DFT results

crystal & symmetry & system & lab value & theory & volume per atom [Å3/atom] \\
\hline
RbMg$_{4}$Sb$_{3}$ & No. 123 & - & - & LDA & 29.7 \\
L10 VPt & - & - & volume 14.08 Å³/atom (diffraction) & PET-OMat-S (machine-learned potential) & 14.3 \\
YTaN$_{2}$O & No. 69 & - & - & r²SCAN & 12.3 \\
Ir$_{21}$B$_{6}$Sn$_{2}$ & No. 225 & 5 GPa & - & PET-MAD-S 1.6 (machine-learned potential) & 12.8 \\
Fe3Pd2Pt4Ni3 & P2/m & - & - & GGA-PBEsol & 13.1 \\
K$_{3}$TaSeTe$_{3}$ & No. 160 & +0.5% strain applied along the [0001] axis & - & MACE-MPA-0 (machine-learned potential) & 39.8 \\
FeRu6Sb & P4/mmm & - & - & GGA-PBEsol & 13.7 \\
Cd$_{4}$ZnO$_{5}$ & No. 160 & - & - & MACE-MPA-0 (machine-learned potential) & 16.1 \\
WMoCo & No. 156 & - & - & GGA-PBEsol & 14.0 \\
InGa$_{3}$Sb$_{2}$As$_{2}$ & No. 156 & +3.6% strain applied along the [1-100] axis & - & PET-MAD-S 1.6 (machine-learned potential) & 27.8 \\
Ti5Pt & C2/m & - & - & GGA-PBEsol & 15.9 \\
P$_{4}$Se$_{3}$ & No. 166 & - & - & rev-vdW-DF2 & 19.8 \\